Calculated properties

Compound; Space group; System; Theory; Result; lab value
FeSi2; Cmce; +3% biaxial strain in the (100) plane; HSE06; "calculated Eg (direct) 1.693 eV; hole effective mass (harmonic mean over directions) 0.270 mₑ; total energy per atom referenced to zero strain 31.53 meV per atom; ⟨σ∥⟩ (tension positive) 13.22 GPa"; "unstrained FeSi2 (Cmce): hole mass = 0.9 m_e (multi-band fit to Udono's measured conductivity); unstrained FeSi2 (β, Cmce): smallest direct gap = 0.87 eV (77 K, optical measurements)"
MnReIr8; P4/m; spins up-up-down; AM05; magnetization M 0.07 μB/atom; -